Calculated properties

At the r2SCAN+rVV10 level, PbS₃ in P2₁/m shows a volume per atom of 25 Å^3/atom.

According to r2SCAN+rVV10, AgZn₄S₄Cl in P2₁3 has a K_0 of 43 GPa.

At the DFT (r2SCAN) level, the (112̄0) face of ZnBe₂S₃ in P3₁ shows a surface energy of 0.6 J m-2.

At the DFT (r2SCAN) level, Rh₂InGa in Fm3̄m shows a formation energy of -0.6 eV per atom.

At the r2SCANh level, karrooite (MgTi₂O₅) in Cmcm shows a theoretical electronic band gap of 4.2 eV. Experimentally, MgTi2O5 (Cmcm) has a band gap of 3.6 eV (298 K).

At the r2SCAN, with faces that a learned potential relaxed and DFT didn't level, Lu2Sn2O7 in Fd-3m shows an E_f (5 nm NP, from slabs relaxed by MLIP, not DFT) of -2.624 eV per atom.

At the HSE06, as a correction to r2SCAN+rVV10 level, the (110) surface of Ag2HgSnTeS3 in Cm (remark: from the mean of two faces 0.5 eV apart; a learned potential puts a cut that couldn't be used 0.06 J/m² lower) shows an IP_HSE06 of 5.59 eV and a depth of the HSE06 conduction band edge below the vacuum level at the most stable surface of 4.84 eV.

According to r2SCAN+rVV10, β-GaS in P63/mmc has a volume per atom of 22 Å^3/atom. Experimentally, GaS (P63/mmc) has a volume of 21.57 Å³/atom (diffraction).

According to r2SCAN+rVV10, KAg3Ge4Si3S12 in P-43n has a magnetization M of 0.0 μ_B/atom.

At the r2SCAN+rVV10 level, NaLi₂SF in P6₃/mmc shows a K_0 of 43 GPa.

At the DFT (r2SCAN) level, the (001) face of Y₂Ni₂Sn in Immm (no spin) shows an E_vac − E_F of 2.3 eV.

According to DFT (r2SCAN), the (001) face of ScZrP₂ in I4₁/amd has an E_vac − E_F of 3.7 eV.

At the DFT (r2SCAN) level, the (101̄7) face of Al₃RuO₆ in R32 (remark: may be polar) shows a surface energy of 2.2 J m-2.

At the r2SCAN+rVV10 level, La3SnSb4S12 in P1 shows a volume per atom of 25 Å^3/atom.

According to DD-r2SCANH with spin-orbit coupling, LiTa3O8 in P21/c has an energy by which the lowest direct gap exceeds the band gap with the DD-r2SCANH functional of 0.07 eV.

According to DFT (r2SCAN), CuSe in P-3m1 has a formation energy of -0.2 eV per atom. In the lab, CuSe (α, P63/mmc) shows a formation enthalpy of -39.5 kJ/mol (298.15 K, direct synthesis calorimetry).